Computed values

We ran hybrid DFT (HSE06) on MgCrS₂ [C2/c, monoclinic] and found that its calculated least direct gap is 1.79 eV.
When Zn3InGaN4 [P1] is calculated with DFT (r2SCAN), the net moment is 0.00 μB per atom.
When Hf₆Ge [I4/mmm, tetragonal] is calculated with DFT (r2SCAN), the density is 12.18 g/cm³, the energy above competing phases is 196 meV/atom, the cohesive energy is 6.12 eV/atom and the states at Fermi level is 0.84 per eV per atom.
When Al₃SiBC₄ (101̄4) [R3m, rhombohedral] is calculated with DFT (r2SCAN) (remark: may be polar), the surface energy is 2.17 J/m².
When ScTiSbO₆ [P2₁2₁2, orthorhombic] is calculated with r2SCAN+rVV10, the net moment is 0.00 μB per atom.
We ran r2SCAN+rVV10 on zinc-blende LiBr and found that its energy of formation is -1.72 eV per atom. In the lab, LiBr (Fm-3m) shows a formation enthalpy of -350.2 kJ/mol (298 K, thermochemical tables).
We ran DFT (r2SCAN) on Fe₃CoB₃ [Pnma, orthorhombic] and found that its net moment is 1.10 μB per atom.
When V₂Fe₃RuBeSi (112) [Pmm2, orthorhombic] (ISPIN = 1) is calculated with DFT (r2SCAN), the surface energy is 3.18 J/m².
When Y₆Co₃Ni (101̄) [Cm, monoclinic] is calculated with DFT (r2SCAN), the surface energy is 0.92 J/m².
When Mg₂Ga₂O₃ [P6₃/mmc, hexagonal] is calculated with DFT (r2SCAN), the energy of formation is -1.94 eV per atom.
We ran r2SCAN+rVV10 on Ba₃Zn₂O₅ [P2₁/c, monoclinic] and found that its volume is 17.1 Å³ per atom.
We ran r2SCAN+rVV10 on CoGaSn₂Sb₃ [P1, triclinic] and found that its volume is 26.6 Å³ per atom.
We ran DFT (r2SCAN) on ZnGa₂S₄ [I4̄2d, tetragonal] and found that its density is 3.84 g/cm³, its energy above competing phases is 87 meV/atom and its cohesive energy is 3.51 eV/atom. As measured, ZnGa2S4 (phase not stated) has a density of 3.8 g/cm³ (structure assignment uncertain).
When Cr2Mo3N6 [Cm] is calculated with DFT (r2SCAN), the density is 7.19 g/cm³, the energy above competing phases is -58 meV/atom and the cohesive energy is 5.51 eV/atom.
We ran DFT (r2SCAN) on La₂ScNi₂PtC₄ [Cm, monoclinic] and found that its net moment is 0.00 μB per atom.
We ran DFT (r2SCAN) on Na₂BeO₂ [C2/m, monoclinic] and found that its density is 2.18 g/cm³, its energy above competing phases is 38 meV/atom and its cohesive energy is 4.36 eV/atom.
When Y₂Cu₂S₃ [R3̄m, rhombohedral] is calculated with DFT (r2SCAN), the energy of formation is -1.35 eV per atom.
When Cu₃O₄ [I4₁/a, tetragonal] is calculated with DFT (r2SCAN), the largest atomic moment is 0.45 μB, the magnetisation is 0.00 T and the lead of parallel spins over the best other order is -18 meV per magnetic atom.
When MnAu2Sn3 [P-4m2] is calculated with DFT (r2SCAN), the net moment is 0.75 μB per atom.
We ran DFT (r2SCAN) on LuOsPd [P6₃/mmc, hexagonal] and found that its volume is 17.2 Å³ per atom.
We ran DFT (r2SCAN) on Fe₂AsSe₃ [Pm, monoclinic] and found that its net moment is 0.00 μB per atom.
When Si2B2O7 [C2/m] is calculated with hybrid DFT (HSE06), the calculated band gap is 7.01 eV.
We ran r2SCAN+rVV10 on SiAs₂S₅ [R3̄m, rhombohedral] and found that its volume is 19.6 Å³ per atom.
When CrNi₂Ir [P3₁21, trigonal] is calculated with DFT (r2SCAN), the volume is 12.0 Å³ per atom.
We ran r2SCAN+U+rVV10 on MoF₄ [I4/mmm, tetragonal] and found that its volume is 12.5 Å³ per atom.
When chalcopyrite ZnSiAs₂ is calculated with DFT (r2SCAN), the net moment is 0.00 μB per atom.
When In₃NbS₆ [I4̄m2, tetragonal] is calculated with r2SCAN+rVV10 (remark: the magnetic order is undecided), the net moment is 0.10 μB per atom.
We ran r2SCAN+U on MnIr₂O₅ [Pmn2₁, orthorhombic] and found that its calculated band gap is 0.00 eV.
When Sm₂Au₉Al₁₄ [I4/mmm, tetragonal] (temperature: melting, phases: both) is calculated with ab initio molecular dynamics (r2SCAN, at a learned potential's melting point) (remark: with its light atoms made heavier), the mean diffusion coefficient of the melt's atoms at the calculated melting point, by ab initio dynamics is 2.9 10⁻⁵ cm²/s.
We ran DFT (r2SCAN) on La₂BN₃ [P2₁, monoclinic] and found that its density is 6.05 g/cm³ and its cohesive energy is 6.22 eV/atom.
We ran hybrid DFT (HSE06) on Cs2Fe2HfO3(PO4)2 [R32] and found that its calculated band gap is 4.55 eV.
We ran r2SCAN+rVV10 on AuRuF7 [Pnma] and found that its calculated band gap is 0.75 eV.